[r²SCAN+rVV10] GdBiO4 (I41/a): theoretical energy gap = 1.39 eV
[HSE06] Zr3N3SF (R-3m, rhombohedral): theoretical energy gap = 1.82 eV
[r2SCAN] LiK3GeO4 (C2, monoclinic): theoretical energy gap = 3.98 eV
[optB86b-vdW] ZnAgTi2 (P4/mmm, tetragonal): theoretical energy gap = 0.00 eV
[DD-r²SCANH] α-lithium amide: theoretical energy gap = 6.95 eV
[evGW0] chalcopyrite CuBS2: theoretical energy gap = 2.68 eV [lab value: optical gap 3.61 eV (at an unstated temperature, by diffuse reflectance, on a powder)]
[HSE06] HZO (Pc, monoclinic): theoretical energy gap = 5.66 eV
[r²SCANh] titanium dioxide (Cmce, orthorhombic): theoretical energy gap = 4.00 eV [lab value: TiO2 (phase not stated): band gap 3.05 eV (above 800 K)]
[HSE06] lead(II) sulfate (Ama2, orthorhombic): theoretical energy gap = 5.52 eV
[HSE06] IrAsS (Pca2_1, orthorhombic): theoretical energy gap = 2.22 eV
[r2SCAN] K2Au3Si2 (R-3m): theoretical energy gap = 0.00 eV
[r²SCAN+rVV10] ZnPbRb2Br6 (C2/m, monoclinic): theoretical energy gap = 2.99 eV
[r²SCAN+rVV10] Nb3TaHf4O18 (P1, triclinic): theoretical energy gap = 2.90 eV
[DD-r²SCANH] rock-salt sodium fluoride: theoretical energy gap = 13.16 eV [lab value: band gap 11.6 eV (NaCl structure)]
[HSE06] WTlSe2Cl (Pca2_1, orthorhombic): theoretical energy gap = 2.02 eV
[r²SCAN+U] Mo2Ni9O16 (C2/m, monoclinic): theoretical energy gap = 1.52 eV